rev-vdW-DF2 predicts that tetragonal ZnCd5Mg2O8 (No. 99) has a ΔEf of -1.24 eV/atom.
DFT-LDA predicts that tetragonal Pt4MgCa2Ge3 (No. 115) has a ΔEf of -0.85 eV/atom.
RPA@r2SCAN predicts that tetragonal SnHf2 (No. 140) has a ΔEf of -0.32 eV/atom.
SCAN predicts that rhombohedral strontium hexafluorogermanate (No. 166) (remark: doubtful: it includes the strain energy of another functional's geometry) has a ΔEf of -3.32 eV/atom.
DFT-LDA gives triclinic Al4Si2SeS (No. 1) (remark: doubtful: it includes the strain energy of another functional's geometry) a ΔEf of -0.32 eV/atom.
PET-OMat-S (machine-learned potential) gives tetragonal GaPt2Fe (No. 123) a ΔEf of -0.37 eV/atom.
DFT (PBEsol) gives tetragonal Pb2HgMgAs4 (No. 82) a ΔEf of 0.03 eV/atom.
SevenNet-0 (machine-learned potential) gives rhombohedral HfMg2SbO6 (No. 146) a ΔEf of -2.51 eV/atom.
DFT (PBEsol) gives NaAgO2 (Cmcm) a ΔEf of -0.72 eV/atom.
r2SCAN meta-GGA predicts that tetragonal Mo2W4NbTa (No. 115) has a ΔEf of -0.10 eV/atom.
HSE06 hybrid DFT predicts that TaMo6 (R-3m) has a ΔEf of -0.08 eV/atom.
r2SCAN meta-GGA gives Fe2Pd3Pt2Ni (Pmm2) a ΔEf of -0.12 eV/atom.
DFT (PBEsol) predicts that orthorhombic PdCaSi3 (No. 65) has a ΔEf of -0.55 eV/atom.
SCAN predicts that tetragonal Mn2Ba2O5 (No. 123) (remark: not the ground state; doubtful: it includes the strain energy of another functional's geometry) has a ΔEf of -2.57 eV/atom.
mBEEF predicts that orthorhombic AlCuNi2 (No. 59) has a ΔEf of -0.44 eV/atom. Experiment gives AlCuNi2 (alloy, Pm-3m) a formation enthalpy of -155.6 kJ/mol, or -0.4032 eV/atom (high-temperature direct reaction calorimetry).
r2SCAN meta-GGA predicts that Y3Tl (Pm-3m) has a ΔEf of -0.24 eV/atom.